[HSE06] orthorhombic CuNi2Pt2Ru3 [Fmmm], (001) biaxial strain, ε = -2%: cell volume per atom = 12.7 Å3/atom
[PBEsol] tetragonal Ag4HfSc [P4/mmm]: formation energy per atom = -0.21 eV/atom
[r2SCAN] tetragonal B2CNi2Y [I4/mmm], (100) biaxial strain, ε = +1.2%: near-Fermi-level density of states (DOS, window half-width ≈ 0.2 eV) = 0.514 states/eV per atom, orientationally averaged unscreened plasma frequency = 4.670 eV, directionally averaged resistivity–mean free path product = 10.02 10⁻¹⁶ Ω m², total energy per atom referenced to zero strain = 2.507 meV per atom, average in-plane normal stress (+ tensile, − compressive) = 3.166 GPa; vs measured: unstrained B2CNi2Y (I4/mmm): plasma energy 4.25 eV (reflectance and EELS)
[sX-LDA] tetragonal F2Mn2OSr2Te2 [I4/mmm]: calculated direct band gap = 2.771 eV, highest spin moment of any atom = 4.663 Bohr magnetons
[rVV10] monoclinic AsP5Sn6 [Cm]: cell volume per atom = 27.1 Å3/atom
[PET-OMat-S (machine-learned potential)] hexagonal AgNTi3 [P63/mmc]: formation energy per atom = -0.70 eV/atom
[HSEsol] NiAlGe [F-43m], +2.4% uniaxial strain along [110], other dimensions held (remark: without LO-TO splitting): highest-frequency Γ mode without LO–TO splitting = 292 1/cm
[optB86b-vdW] cubic AlCoNbNi [F-43m], P = 3 GPa: net magnetization = 0.18 μB/atom
[RPA@r2SCAN] NbMo [Imma]: energy relative to the CsCl-type phase = 7.62 meV per atom
[r2SCAN] tetragonal Ca2NSbSr [P4/mmm]: formation energy per atom = -1.23 eV/atom
[revM11] trigonal ordered Mg0.25Zn0.75S [P3m1]: calculated direct band gap = 8.469 eV; vs measured: Mg0.25Zn0.75S (alloy, P63mc): band gap 3.95 eV (film, 300 K, optical transmission)
[MS-PBEl] MgZr3P [Pm-3m]: near-Fermi-level density of states (DOS, window half-width ≈ 0.2 eV) = 0.643 states/eV per atom
[PET-OMat-S (machine-learned potential)] rhombohedral AsAuBa2 [R-3m]: cell volume per atom = 39.3 Å3/atom
[LDA] orthorhombic Au2MgTa [Pmmm], using the MgTaIr2 cell parameters: calculated E_gap = 0.00 eV
[PBEsol] orthorhombic Cs3FrH4Pt2 [Amm2]: formation energy per atom = -0.29 eV/atom
[BEEF-vdW] trigonal Cd2SeTe3Zn2 [P3m1]: cell volume per atom = 32.1 Å3/atom
[PBEsol] tetragonal CSc2TiZn [P4/mmm]: stiffness matrix element C33 = 274.0 GPa, stiffness matrix element C44 = 82.07 GPa, ν_H = 0.200, longitudinal acoustic velocity (polycrystalline average) = 7.314 km s⁻¹, polycrystalline transverse sound velocity = 4.480 km s⁻¹, elastic Debye temperature θ_D = 580.3 K
[PBEsol] trigonal S4Se6Ti2V3 [P3m1]: near-Fermi-level density of states (DOS, window half-width ≈ 0.4 eV) = 0.591 states/eV per atom, DOS spin polarization near E_F = 22.32 %, highest spin moment of any atom = 1.306 Bohr magnetons
[r2SCAN] cubic VW [Fd-3m]: crystal density = 13.33 g/cm^3, avg. NN distance r_NN = 2.668 Å, length of lattice vector a = 6.162 Å, mean distance d_avg of the 8 nearest atoms from the V site = 2.668 Å
[PET-OMat-S (machine-learned potential)] rhombohedral AlPTeZn [R3m]: polycrystalline shear modulus in the Voigt-Reuss-Hill approximation = 30.25 GPa, modulus of elasticity (Hill average) = 77.61 GPa, stiffness matrix element C11 = 108.3 GPa, stiffness matrix element C12 = 37.60 GPa, stiffness matrix element C13 = 31.60 GPa, stiffness matrix element C33 = 118.0 GPa
[HSE06] tetragonal AgNbNi2 [P4/mmm]: calculated E_gap = 0.00 eV
[PBEsol] trigonal AgF6GeTl [P312], (0001) biaxial strain, ε = -1.5% (remark: without LO-TO splitting): highest-frequency Γ mode without LO–TO splitting = 569 1/cm
[r2SCAN] orthorhombic Cd2Hg2MgTe5 [Imm2]: lowest zone-center optical phonon frequency (negative if imaginary) = 18.01 1/cm, average κ_L at room temperature (isotopically pure) = 1.103 W m-1 K-1
[HSE06] beta-HgS [F-43m]: cell volume per atom = 25.9 Å3/atom; vs measured: volume 25.05 Å³/atom (diffraction)